First-principles data

According to PBEsol, HfNb2N3 in P-3m1 has a cell volume per atom of 10.8 Å3/atom.
At the r²SCAN level, rhombohedral CsGeBr3 shows a cell volume per atom of 36.4 Å3/atom.
At the PBE level, GaAlAs2 in P3m1 shows a cell volume per atom of 23.6 Å3/atom.
At the r²SCAN level, Bi5Sb3Se12 in Pm shows a cell volume per atom of 29.4 Å3/atom.
According to PET-MAD-S 1.6 (machine-learned potential), HfTa4NbC6 in P3m1 has a cell volume per atom of 11.3 Å3/atom.
At the PET-OMat-S (machine-learned potential) level, Ni3Fe in P2/m shows a cell volume per atom of 11.0 Å3/atom. When Ni3Fe (Pm-3m) is measured, the volume is 11.14 Å³/atom (diffraction).
At the SCAN level, Ga2Al2PAs3 in P-4m2 shows a cell volume per atom of 22.2 Å3/atom.
At the PBEsol level, KBaZrNbO6 in F-43m shows a cell volume per atom of 13.7 Å3/atom.
At the MACE-MPA-0 (machine-learned potential) level, β-Y2Si2O7 (under uniaxial strain of +1% in the [001] direction) shows a cell volume per atom of 13.5 Å3/atom. Measurements on unstrained Y2Si2O7 (C2/m) find a volume of 12.92 Å³/atom (280 K, diffraction).
At the PBEsol level, ordered Hf0.5Ti0.5VO4 in Cm (biaxially strained by +2.4% in the (010) plane) shows a cell volume per atom of 12.2 Å3/atom.
At the PET-OMAD-S (machine-learned potential) level, SnSi6Ge7 in C2 shows a cell volume per atom of 22.1 Å3/atom.
At the PBEsol level, Ta2RuCu in P4mm shows a cell volume per atom of 15.1 Å3/atom.
According to SevenNet-0 (machine-learned potential), Pb2TiNbO6 in P4/mmm has a cell volume per atom of 13.3 Å3/atom.
At the PBEsol+D3(BJ) level, A7 Sb (biaxially strained by +3.6% in the (0001) plane) shows a cell volume per atom of 28.8 Å3/atom. In experiments on unstrained Sb (R-3m), the volume is 30.14 Å³/atom (diffraction).
At the optB88-vdW level, Ta2NbSe2Te4 in Cm (under uniaxial strain of -0.75% in the [001] direction) shows a cell volume per atom of 26.2 Å3/atom.
According to PBE+U, SbFe3F12 in Im-3m has a cell volume per atom of 16.4 Å3/atom.
According to PBE, MgS in P3m1 (biaxially strained by +2% in the (0001) plane) has a cell volume per atom of 23.7 Å3/atom. In the lab, unstrained MgS (Fm-3m) shows a volume of 17.61 Å³/atom (diffraction).
At the PET-MAD-S 1.6 (machine-learned potential) level, TlInAsBr in Fmmm (biaxially strained by +1.5% in the (001) plane) shows a cell volume per atom of 30.3 Å3/atom.
According to rev-vdW-DF2, ordered W0.5Mo0.5S0.25Te1.75 in Pm (under uniaxial strain of -1% in the [100] direction) has a cell volume per atom of 24.4 Å3/atom.
According to optB88-vdW, PbCd4Se5 in I4/mmm (under 3 GPa pressure) has a cell volume per atom of 23.9 Å3/atom.
According to PBEsol, LaSbFe2O6 in R32 has a cell volume per atom of 11.0 Å3/atom.
At the Tersoff (force field) level, α-cristobalite SiO2 (under 5 GPa pressure) shows a cell volume per atom of 13.7 Å3/atom. Experimentally, SiO2 (P41212) at ambient pressure has a volume of 14.36 Å³/atom (301 K, diffraction).
According to GFN1-xTB (tight binding), β-Si3N4 (initial space group P63/m) has a cell volume per atom of 11.3 Å3/atom. Experimentally, it has a volume of 10.40 Å³/atom (295 K, diffraction).
At the PBE level, Ga3O4 in Fd-3m shows a cell volume per atom of 11.5 Å3/atom.